Compound & Space group & Case & expt. & Functional & Remark & Result \\
\hline
TlAuAs$_{2}$ & P4/mmm & - & - & GGA-PBE & - & density of states within about 0.2 eV of the Fermi level 0.394 states/eV per atom; mean Fermi velocity 8.152 10⁵ m/s \\
Cu$_{3}$ZnO$_{4}$ & Cmmm & - & - & GGA-PBEsol & doubtful & density of states within about 0.2 eV of the Fermi level 0.625 states/eV per atom; largest spin moment on one atom 0.554 μB \\
Fe$_{3}$Co$_{2}$Ni & P4/mmm & -1.2% biaxial strain in the (001) plane & - & r²SCAN & - & density of states within about 0.2 eV of the Fermi level 0.824 states/eV per atom; spin polarisation near the Fermi level -66.45 %; largest spin moment on one atom 3.012 μB \\
TiMoS3Se & P3m1 & -1% uniaxial strain along [11-20] & - & GGA-PBE & - & density of states within about 0.2 eV of the Fermi level 0.197 states/eV per atom \\
RuCoSi$_{2}$Sb$_{2}$ & R3m & -1% biaxial strain in the (0001) plane & - & GGA-PBEsol & - & density of states within about 0.2 eV of the Fermi level 0.324 states/eV per atom; energy relative to the unstrained cell 0.753 meV/atom; mean in-plane stress, positive in tension -0.397 GPa \\
TaNbAsP & Imm2 & +1.6% uniaxial strain along [010] & - & r2SCAN+rVV10 & - & density of states within about 0.2 eV of the Fermi level 0.135 states/eV per atom \\
RuCo$_{3}$Si$_{4}$ & R3 & - & - & GGA-PBEsol & - & density of states within about 0.2 eV of the Fermi level 0.752 states/eV per atom; largest spin moment on one atom 0.000 μB \\
TiMoTe$_{4}$ & - & 2D slab & - & LDA & - & density of states within about 0.2 eV of the Fermi level 0.669 states/eV per atom \\
AgP$_{3}$ & Pm$\bar{3}$m & - & - & GGA-PBEsol & doubtful & density of states within about 0.2 eV of the Fermi level 0.503 states/eV per atom; mean Fermi velocity 7.389 10⁵ m/s \\
BaMn$_{2}$SbBi & P3m1 & - & - & r²SCAN & - & density of states within about 0.2 eV of the Fermi level 0.160 states/eV per atom; largest spin moment on one atom 4.041 μB \\
GeHgSTe & P4/mmm & - & - & GGA-PBEsol & - & density of states within about 0.2 eV of the Fermi level 0.263 states/eV per atom; shear modulus (Hill average) 26.97 GPa; Young's modulus (Hill average) 71.07 GPa; elastic constant C11 118.8 GPa; elastic constant C12 71.68 GPa; elastic constant C13 25.25 GPa \\
InGaPSb & P3m1 & +1% biaxial strain in the (0001) plane & - & GGA-PBE & - & density of states within about 0.2 eV of the Fermi level 0.147 states/eV per atom; energy relative to the unstrained cell 1.707 meV/atom; mean in-plane stress, positive in tension 0.929 GPa; mean Fermi velocity 3.109 10⁵ m/s \\
YbSnWO$_{6}$ & P4mm & - & - & LDA+U & doubtful & density of states within about 0.2 eV of the Fermi level 0.044 states/eV per atom \\
HfMoCSi & R3m & - & - & LAK & - & density of states within about 0.2 eV of the Fermi level 0.274 states/eV per atom; mean Fermi velocity 3.729 10⁵ m/s \\
body-centered cubic platinum & - & - & - & r²SCAN & - & density of states within about 0.2 eV of the Fermi level 0.922 states/eV per atom; energy relative to the fcc structure 90.19 meV/atom \\
Ni2TlS2 & I4/mmm & - & - & GGA-PBEsol & - & density of states within about 0.2 eV of the Fermi level 0.877 states/eV per atom \\
ScZrRu$_{3}$Ni$_{3}$ & P$\bar{4}$m2 & - & - & r²SCAN & - & density of states within about 0.2 eV of the Fermi level 0.923 states/eV per atom \\
AlB2-type lutetium diboride & - & -1.5% biaxial strain in the (0001) plane, other dimensions held & - & r²SCAN & - & density of states within about 0.2 eV of the Fermi level 0.267 states/eV per atom; mean Fermi velocity 7.267 10⁵ m/s; energy relative to the unstrained cell 8.824 meV/atom; mean in-plane stress, positive in tension -7.939 GPa \\
zinc silicon nitride & P$\bar{6}$m2 & - & - & LDA & - & density of states within about 0.2 eV of the Fermi level 0.269 states/eV per atom; mean Fermi velocity 5.283 10⁵ m/s \\
VCrB$_{7}$C & Pm & +2.25% biaxial strain in the (001) plane, other dimensions held & - & AM05 & - & density of states within about 0.2 eV of the Fermi level 0.138 states/eV per atom; energy relative to the unstrained cell 14.68 meV/atom; mean in-plane stress, positive in tension 13.83 GPa \\
carborundum & P6$_{3}$/mmc & +1% uniaxial strain along [11-20] & - & r²SCAN & - & density of states within about 0.2 eV of the Fermi level 0.102 states/eV per atom \\
Mn$_{3}$Co$_{3}$Pt$_{2}$ & P4mm & +2% biaxial strain in the (001) plane, other dimensions held & - & GGA-PBEsol & not the ground state & density of states within about 0.2 eV of the Fermi level 0.900 states/eV per atom; spin polarisation near the Fermi level -39.69 %; largest spin moment on one atom 3.575 μB \\
LaPd$_{2}$As$_{2}$ & P4/mmm & - & - & PW91 & - & density of states within about 0.2 eV of the Fermi level 0.367 states/eV per atom \\
NiFe & R$\bar{3}$m & +1% biaxial strain in the (0001) plane & unstrained Fe0.5Ni0.5 (alloy, Fm-3m): ordered moment 2.54 μB (single crystal, for Fe, 300 K, disordered, neutron scattering) & GGA-PBE & - & density of states within about 0.2 eV of the Fermi level 0.893 states/eV per atom; mean Fermi velocity 3.453 10⁵ m/s; spin polarisation near the Fermi level -54.56 %; largest spin moment on one atom 2.482 μB \\
LiHg2 & P6/mmm & - & - & GGA-PBEsol & - & density of states within about 0.2 eV of the Fermi level 0.300 states/eV per atom; Drude plasma energy (mean over directions) 7.101 eV; Drude plasma energy (in the basal plane) 6.686 eV; Drude plasma energy (along c) 7.865 eV; resistivity times mean free path, ρλ (mean over directions) 11.75 10⁻¹⁶ Ω m²; resistivity times mean free path, ρλ (in the basal plane) 12.79 10⁻¹⁶ Ω m² \\
hcp elemental ruthenium & - & -2.4% biaxial strain in the (10-10) plane & - & GGA-PBE & - & density of states within about 0.2 eV of the Fermi level 0.781 states/eV per atom; mean Fermi velocity 6.875 10⁵ m/s; energy relative to the unstrained cell 34.99 meV/atom; mean in-plane stress, positive in tension -17.75 GPa \\
NiPt & R$\bar{3}$m & on the lattice of NiCu & unstrained Ni0.5Pt0.5 (alloy, Fm-3m): ordered moment 0.28 μB (for Ni, magnetic diffuse neutron scattering) & r²SCAN & - & density of states within about 0.2 eV of the Fermi level 0.653 states/eV per atom; mean Fermi velocity 5.825 10⁵ m/s; spin polarisation near the Fermi level -54.74 %; largest spin moment on one atom 0.756 μB \\
elemental tin & R$\bar{3}$ & - & - & r²SCAN & - & density of states within about 0.2 eV of the Fermi level 0.138 states/eV per atom; energy relative to the P63/mmc structure 82.23 meV/atom \\
L12 Pt$_{3}$Fe & Pm$\bar{3}$m & - & - & GGA-PBE & not the ground state & density of states within about 0.2 eV of the Fermi level 1.097 states/eV per atom; mean Fermi velocity 3.006 10⁵ m/s; spin polarisation near the Fermi level -38.62 %; shear modulus (Hill average) 87.58 GPa; Young's modulus (Hill average) 232.9 GPa; elastic constant C11 316.5 GPa \\
Cs2Sn2PtS4 & Fmmm & - & - & GGA-PBEsol & - & density of states within about 0.2 eV of the Fermi level 0.634 states/eV per atom \\
PbSrRu$_{2}$O$_{6}$ & Fm$\bar{3}$m & on the lattice of BaSrRu2O6 & - & LAK & doubtful: the cells may be in different spin or electronic states, so their differences needn't come from the stated change & density of states within about 0.2 eV of the Fermi level 0.274 states/eV per atom; spin polarisation near the Fermi level -56.15 %; largest spin moment on one atom 1.791 μB \\
Sc$_{2}$B$_{3}$As$_{5}$ & Fmm2 & at 0.5 GPa & - & GGA-PBE & - & density of states within about 0.2 eV of the Fermi level 0.355 states/eV per atom \\